| Crystal | Symmetry | Case | expt. | Functional | Remark | Result |
|---|---|---|---|---|---|---|
| GeSe | - | free-standing 2D crystal, -1.6% uniaxial strain in its plane, at right angles to a shortest lattice vector | - | LAK | doubtful | E$_{vac}$ − E$_{CBM}$ 3.67 eV |
| ordered SrHf$_{0.5}$Ti$_{0.5}$O$_3$ | Amm2, no. 38 | +3% biaxial strain in the (001) plane | - | LDA | doubtful | directional harmonic mean hole mass ⟨1/m$_h$*⟩⁻¹ 1.504 m₀ |
| ordered In$_{0.5}$Ga$_{0.5}$Se$_{0.25}$Te$_{0.75}$ | Fmm2, no. 42 | +1.5% uniaxial strain along [010] | - | PBE | - | unit-cell parameter a 6.700 Å; lattice parameter b 12.14 Å; lattice parameter c 12.03 Å; ρ$_{calc}$ 5.638 g/cm3; mean nearest-neighbour (NN) spacing 2.768 Å; shortest bond length from Te to its first coordination sphere 2.684 Å |
| TiZrCN | P4/mmm, no. 123 | -1.5% uniaxial strain along [100] | - | PBEsol | - | minimum optical phonon frequency ω$_{min}$ at the Γ point (imaginary modes negative) 242.4 cm^-1 |
| Sc$_2$Se$_2$Te | - | free-standing 2D crystal | - | PBEsol | - | E$_{vac}$ − E$_{CBM}$ 4.69 eV |
| Cd2SSe | P-4m2 | -1.5% biaxial strain in the (110) plane | - | Stillinger-Weber (force field) | - | energy relative to the unstrained structure 4.027 meV per atom; average in-plane normal stress (+ tensile, − compressive) -1.663 GPa |
| NbN | I4$_1$md, no. 109 | - | - | HSEsol | - | computed E$_g$^dir 1.191 eV |
| ScGaAl2N4 | Pm | +0.75% uniaxial strain along [010] | - | revTPSS | - | computed E$_g$^dir 3.115 eV |
| fcc Sb | Fm-3m | - | volume = 24.49 Å³/atom (diffraction) | LDA | - | cell volume per atom 26.7 Å3/atom |
| NbP | I4$_1$md, no. 109 | -3% biaxial strain in the (110) plane | - | PBEsol | - | minimum optical phonon frequency ω$_{min}$ at the Γ point (imaginary modes negative) 192.9 cm^-1 |
| GeSi$_5$C$_5$Sn | P3m1, no. 156 | -2.4% biaxial strain in the (0001) plane | - | rev-vdW-DF2 | - | near-Fermi-level density of states (DOS, window half-width ≈ 0.4 eV) 0.146 states/eV per atom; energy relative to the unstrained structure 22.20 meV per atom; average in-plane normal stress (+ tensile, − compressive) -11.86 GPa |
| CsTlF$_3$ | Fm-3m, no. 225 | - | - | vdW-DF2 | - | computed bandgap 1.75 eV |
| IrNiGeSi | Pmc2$_1$, no. 26 | -1% uniaxial strain along [010] | - | PBEsol | - | unit-cell parameter a 3.455 Å; lattice parameter b 5.856 Å; lattice parameter c 5.405 Å; ρ$_{calc}$ 10.68 g/cm3; mean nearest-neighbour (NN) spacing 2.352 Å; shortest bond length from Ge to its first coordination sphere 2.342 Å |
| MnPt | P4/mmm, no. 123 | +3% biaxial strain in the (001) plane, other dimensions held | unstrained MnPt (P4/mmm): ordered moment = 4.3 μB (powder, for Mn, 295 K, neutron diffraction) | PBE | doubtful: the run may have ended in a false, metastable or unconverged electronic or spin state | near-Fermi-level density of states (DOS, window half-width ≈ 0.4 eV) 0.425 states/eV per atom; largest on-site spin moment 4.230 Bohr magnetons; energy relative to the unstrained structure 25.32 meV per atom; average in-plane normal stress (+ tensile, − compressive) 8.396 GPa |
| BaFe2Al2O7 | C2/c | - | - | PBE+U | - | largest on-site spin moment 4.180 Bohr magnetons |
| La$_2$Mn$_2$O$_7$ | Fd-3m, no. 227 | - | - | PBEsol | - | ρ$_{calc}$ 6.267 g/cm3; mean nearest-neighbour (NN) spacing 2.014 Å; unit-cell parameter a 10.19 Å; average La-site bond length (2 nearest neighbors) 2.207 Å |
| FeB-type YNi | - | +1.6% biaxial strain in the (001) plane | - | WC | - | near-Fermi-level density of states (DOS, window half-width ≈ 0.2 eV) 0.744 states/eV per atom |
| ordered Ta$_{0.5}$Nb$_{0.5}$Al$_3$ | C2/m, no. 12 | at 8 GPa | - | PBEsol | - | near-Fermi-level density of states (DOS, window half-width ≈ 0.2 eV) 0.125 states/eV per atom |
| ZnSnN$_2$ | Ima2, no. 46 | on the lattice of ZnGeN2 | - | SCAN | doubtful | near-Fermi-level density of states (DOS, window half-width ≈ 0.2 eV) 0.075 states/eV per atom |
| CuO | P4$_2$/mmc, no. 131 | - | CuO (C2/c): volume = 10.11 Å³/atom (diffraction) | PBE+D3(BJ) | - | cell volume per atom 10.9 Å3/atom |
| Ge3Si3N8 | Cc | - | - | LDA | - | directional harmonic mean hole mass ⟨1/m$_h$*⟩⁻¹ 1.417 m₀ |
| NbAg | Pm-3m | - | - | PBE | - | cell volume per atom 18.1 Å3/atom |
| LiNbO$_2$ | P6$_3$/mmc, no. 194 | - | - | LDA | doubtful | m$_e$* 1.68 m₀ |
| TaMg | Pm-3m, no. 221 | - | - | MACE-MPA-0 (machine-learned potential) | - | cell volume per atom 18.5 Å3/atom |
| CsO | Immm, no. 71 | +2% biaxial strain in the (100) plane | unstrained CsO (Immm): volume = 26.11 Å³/atom (diffraction) | vdW-DF-C09 | - | cell volume per atom 24.6 Å3/atom |
| BiSbTe$_3$ | C2/m, no. 12 | - | - | PBE+D3(BJ) | - | cell volume per atom 31.6 Å3/atom |
| Ga$_3$Te$_2$S | P-3m1, no. 164 | P-3m1 order with 17% unlike pairs | - | LDA | - | near-Fermi-level density of states (DOS, window half-width ≈ 0.4 eV) 0.386 states/eV per atom |
| hexagonal GaTe | P6$_3$/mmc, no. 194 | - | GaTe (C2/m): formation enthalpy = -78.8 kJ/mol (298 K, calorimetry) | rev-vdW-DF2 | - | heat of formation -0.32 eV per atom |
| Au$_3$Zn$_3$As$_2$ | Pmm2, no. 25 | - | - | rSCAN | - | near-Fermi-level density of states (DOS, window half-width ≈ 0.2 eV) 0.302 states/eV per atom |
| HfMo$_2$N$_3$ | P-3m1, no. 164 | - | - | PET-OMat-S (machine-learned potential) | - | cell volume per atom 10.7 Å3/atom |
| ordered Sn$_{0.75}$Ge$_{0.75}$Si$_{1.5}$N$_4$ | P1, no. 1 | - | - | r²SCAN | - | cell volume per atom 12.3 Å3/atom |
| SrCaGaTaO$_6$ | I-4, no. 82 | - | - | HSE06@PBE | - | computed E$_g$^dir 6.128 eV |